{"compound": "MgMn3Te4", "space_group": "P-4m2", "method": "r2SCAN+rVV10", "volume [Å³/atom]": 31.5}
{"compound": "TiWN2", "space_group": "No. 194", "method": "DFT (r2SCAN)", "volume [Å³/atom]": 9.9}
{"compound": "Sr5Mn5O13", "space_group": "No. 83", "method": "r2SCAN+U", "ρ_calc [g cm⁻³]": 5.38, "energy above the convex hull of competing phases [meV/atom]": 6}
{"compound": "CuAuI2", "space_group": "P21/m", "method": "r2SCAN+rVV10", "net magnetic moment μ [Bohr magnetons per atom]": 0.00}
{"compound": "SmIr2Si2", "space_group": "I4/mmm", "method": "DFT-PBE", "ρ_calc [g cm⁻³]": 11.57, "energy above the convex hull of competing phases [meV/atom]": -97, "density of states at the Fermi energy [per eV per atom]": 0.42}
{"compound": "K2NaGaAs2", "space_group": "No. 72", "method": "rev-vdW-DF2", "volume [Å³/atom]": 27.3, "experiment": "volume = 27.31 Å³/atom (diffraction)"}
{"compound": "Tl2Ti(BO3)2", "space_group": "No. 166", "method": "r2SCAN+rVV10", "modulus of rigidity [GPa]": 31.7, "elastic modulus (E) [GPa]": 82.4}
{"compound": "Co17VO24", "space_group": "No. 164", "method": "r2SCAN+U", "ΔEf [eV per atom]": -1.38}
{"compound": "Cr2WO6", "space_group": "No. 162", "method": "DFT (r2SCAN)", "theoretical energy gap [eV]": 1.46}
{"compound": "BaNb3Sn5", "space_group": "No. 191", "system": "spin-restricted", "method": "DFT (r2SCAN)", "modulus of rigidity [GPa]": 46, "elastic modulus (E) [GPa]": 118}
{"compound": "KCuMnSe2", "space_group": "No. 119", "method": "r2SCAN+rVV10", "ΔEf [eV per atom]": -0.94}
{"compound": "AgPtCl6", "space_group": "No. 148", "method": "r2SCAN+rVV10", "highest magnetic moment on any atom [μB]": 0.26, "net magnetization [T]": 0.07, "modulus of the electron spin polarization P(EF) [%]": 87, "energy by which FM order is favored over the best competing order [meV per magnetic atom]": 11}
{"compound": "Co4Fe5Ge3O16", "space_group": "No. 5", "method": "DFT (r2SCAN)", "net magnetic moment μ [Bohr magnetons per atom]": 0.86}
{"compound": "Mo3O3Cl11", "space_group": "P1", "system": "element: Mo", "method": "PBEsol+U+V (U and V by linear response)", "largest atomic magnetic moment from PBEsol+U+V [μB]": 0.37}
{"compound": "elpasolite Cs2NaYBr6", "space_group": "Fm-3m", "method": "GW (G₀W₀@r2SCAN)", "theoretical energy gap [eV]": 7.19}
{"compound": "RbCaLuSe3", "space_group": "P21/m", "method": "r2SCAN+rVV10", "theoretical minimum direct band gap [eV]": 2.29}